Calculated properties

Calculations on cubic FeCo (Pm-3m) (using the BeCo cell parameters) with DFT-PBE yield a stiffness matrix element C12 of 481.9 GPa, a stiffness matrix element C44 of 275.8 GPa, a largest local spin magnetic moment μ_spin of 2.334 μB, a direction-averaged ω_p of 7.434 eV, an orientation-averaged ρλ product of 4.152 10⁻¹⁶ Ω m² and a Poisson's ratio ν_H in the Hill approximation of 0.365. Experiment gives unstrained Fe0.5Co0.5 (alloy) an ordered moment of 2.9 μB (for Fe, neutron diffraction).

Calculations on Co (Fm-3m) with DFT (LDA) yield a stiffness matrix element C12 of 223.9 GPa, a stiffness matrix element C44 of 183.5 GPa and a largest local spin magnetic moment μ_spin of 1.493 μB. When it is measured, the C12 is 160 GPa (298 K) and the C44 is 92 GPa (298 K). When Co (cubic close-packed (fcc), nanocrystalline, Fm-3m) is measured, the ordered moment is 1.8 μB (film, 21.6 nm, for Co, 300 K, SQUID magnetometry).

With DFT-PBE, we obtain for cubic YVO3 (Pm-3m) (remark: not the ground state) a stiffness matrix element C12 of 93.49 GPa, a stiffness matrix element C44 of 42.28 GPa, a Poisson's ratio ν_H in the Hill approximation of 0.337, a longitudinal wave velocity of the polycrystalline aggregate of 6.024 km/s, a speed of sound (shear waves, polycrystal) of 2.990 km/s and a Debye characteristic temperature from elastic data of 446.9 K.

With DFT-PBEsol, we obtain for MnZn3 (Pm-3m) (remark: not the ground state) a stiffness matrix element C12 of 76.94 GPa, a stiffness matrix element C44 of 82.55 GPa, a largest local spin magnetic moment μ_spin of 2.493 μB, a Poisson's ratio ν_H in the Hill approximation of 0.252, a longitudinal wave velocity of the polycrystalline aggregate of 4.794 km/s and a speed of sound (shear waves, polycrystal) of 2.760 km/s. Experimentally, MnZn3 (α) has an ordered moment of 2.5 μB (for Mn, neutron diffraction).

Calculations on cubic YFeO3 (YFO) (Pm-3m) with DFT-PBE yield a stiffness matrix element C12 of 124.7 GPa, a stiffness matrix element C44 of 62.38 GPa, a Poisson's ratio ν_H in the Hill approximation of 0.328, a longitudinal wave velocity of the polycrystalline aggregate of 6.790 km/s, a speed of sound (shear waves, polycrystal) of 3.438 km/s and a Debye characteristic temperature from elastic data of 520.6 K. In the lab, YFeO3 (Pnma) shows a longitudinal speed of sound of 6.9 km/s (single crystal) and a transverse speed of sound of 4000 m/s.

With DFT-PBEsol, we obtain for Heusler Co2FeGa a stiffness matrix element C12 of 180.8 GPa, a stiffness matrix element C44 of 148.0 GPa, a largest local spin magnetic moment μ_spin of 2.721 μB, a Poisson's ratio ν_H in the Hill approximation of 0.303, a longitudinal wave velocity of the polycrystalline aggregate of 6.186 km/s and a speed of sound (shear waves, polycrystal) of 3.286 km/s.

With DFT-PBEsol, we obtain for L12 Pd3Fe (Pm-3m) a stiffness matrix element C12 of 168.3 GPa, a stiffness matrix element C44 of 109.9 GPa, a largest local spin magnetic moment μ_spin of 3.249 μB, a Poisson's ratio ν_H in the Hill approximation of 0.327, a longitudinal wave velocity of the polycrystalline aggregate of 5.232 km/s and a speed of sound (shear waves, polycrystal) of 2.656 km/s. Experimentally, it has a C44 of 90 GPa (L12 ordered (Cu3Au type), 80 K) and an ordered moment of 2.72 μB (Cu3Au type, for Fe, ordered state).

Calculations on Heusler TmAu2In with DFT-PBEsol yield a stiffness matrix element C12 of 83.01 GPa, a stiffness matrix element C44 of 31.58 GPa, a largest local spin magnetic moment μ_spin of 1.371 μB, a Poisson's ratio ν_H in the Hill approximation of 0.388, a longitudinal wave velocity of the polycrystalline aggregate of 2.967 km/s and a speed of sound (shear waves, polycrystal) of 1.271 km/s.

Calculations on cubic TiTaFe2 (Fm-3m) with DFT-r2SCAN (remark: doubtful) yield a stiffness matrix element C12 of 97.74 GPa, a stiffness matrix element C44 of 82.57 GPa, a largest local spin magnetic moment μ_spin of 1.371 μB, a Poisson's ratio ν_H in the Hill approximation of 0.271, a longitudinal wave velocity of the polycrystalline aggregate of 5.322 km/s and a speed of sound (shear waves, polycrystal) of 2.985 km/s.

Calculations on Ni (nickel) with DFT-PBE yield a stiffness matrix element C12 of 158.5 GPa, a stiffness matrix element C44 of 131.7 GPa and a largest local spin magnetic moment μ_spin of 0.601 μB. In experiments on Ni (Fm-3m), the C12 is 147.3 GPa (cubic, single crystal, 298 K), the C44 is 123.5 GPa (10 MHz pulse-echo) and the ordered moment is 0.62 μB (for Ni, neutron scattering).

Calculations on cubic GaNi3 (Pm-3m) with DFT-PBEsol yield a stiffness matrix element C12 of 179.0 GPa, a stiffness matrix element C44 of 129.2 GPa, a largest local spin magnetic moment μ_spin of 0.283 μB, a Poisson's ratio ν_H in the Hill approximation of 0.320, a longitudinal wave velocity of the polycrystalline aggregate of 5.929 km/s and a speed of sound (shear waves, polycrystal) of 3.049 km/s. When it is measured, the C12 is 123.2 GPa (rectangular parallelepiped resonance) and the C44 is 107.5 GPa (rectangular parallelepiped resonance).

With DFT-PBEsol, we obtain for TaCoW2 (F-43m) (remark: not the ground state) a stiffness matrix element C12 of 212.4 GPa, a stiffness matrix element C44 of 115.0 GPa, a largest local spin magnetic moment μ_spin of 1.215 μB, a Poisson's ratio ν_H in the Hill approximation of 0.336, a longitudinal wave velocity of the polycrystalline aggregate of 4.811 km/s and a speed of sound (shear waves, polycrystal) of 2.391 km/s.

Calculations on CoCuAl (P3m1) with DFT-PBEsol yield a stiffness matrix element C12 of 115.8 GPa, a stiffness matrix element C13 of 86.36 GPa, a stiffness matrix element C33 of 288.7 GPa, a stiffness matrix element C44 of 58.01 GPa, a largest local spin magnetic moment μ_spin of 0.878 μB and a direction-averaged ω_p of 4.850 eV.

With DFT-PBEsol, we obtain for bcc elemental iron a stiffness matrix element C12 of 176.0 GPa, a stiffness matrix element C44 of 128.3 GPa, a largest local spin magnetic moment μ_spin of 2.157 μB, a Poisson's ratio ν_H in the Hill approximation of 0.303, a longitudinal wave velocity of the polycrystalline aggregate of 6.537 km/s and a speed of sound (shear waves, polycrystal) of 3.478 km/s. When it is measured, the C12 is 141 GPa (α, single crystal), the C44 is 118 GPa (cubic, single crystal, 298 K, adiabatic), the ordered moment is 2.22 μB (bcc, for Fe, polarised neutron diffraction), the Poisson's ratio is 0.29 (polycrystal, 295 K), the longitudinal speed of sound is 5.85 km/s (polycrystal, 293 K) and the transverse speed of sound is 3.26 km/s.

With DFT-PBEsol, we obtain for HfCoSi (F-43m) a stiffness matrix element C12 of 116.6 GPa, a stiffness matrix element C44 of 38.22 GPa and a largest local spin magnetic moment μ_spin of 0.414 μB.

With DFT-PBEsol, we obtain for cubic FeGa (Pm-3m) a stiffness matrix element C12 of 167.4 GPa, a stiffness matrix element C44 of 137.3 GPa, a largest local spin magnetic moment μ_spin of 0.714 μB, a Poisson's ratio ν_H in the Hill approximation of 0.302, a longitudinal wave velocity of the polycrystalline aggregate of 5.995 km/s and a speed of sound (shear waves, polycrystal) of 3.191 km/s.